First-principles data

When Li4Cu3 in P6/mmm is calculated with r²SCAN, the shear modulus G is 23 GPa and the Young modulus is 59 GPa.
When Ba3Lu4O9 in R3 is calculated with r²SCAN, the shear modulus G is 58 GPa and the Young modulus is 149 GPa.
When LiAl3 in R-3m, rhombohedral is calculated with r²SCAN, the shear modulus G is 28 GPa and the Young modulus is 74 GPa.
When Bi4WMoO12 in P21, monoclinic is calculated with r²SCAN, the shear modulus G is 49 GPa and the Young modulus is 110 GPa.
We ran r2SCAN+U on BaPbFeNbO6 in Aem2, orthorhombic and found that its shear modulus G is 66 GPa and its Young modulus is 167 GPa.
When YB2C2 in P4/mbm is calculated with r²SCAN, the shear modulus G is 131 GPa and the Young modulus is 317 GPa. Experimentally, it has a shear modulus of 87 GPa (polycrystal) and a Young's modulus of 207 GPa (polycrystal).
We ran r²SCAN on IrOs2SbTe5 in Pnma, orthorhombic and found that its shear modulus G is 74 GPa and its Young modulus is 184 GPa.
When KNaSi2 in I41/acd, tetragonal is calculated with r²SCAN, the shear modulus G is 11 GPa and the Young modulus is 28 GPa.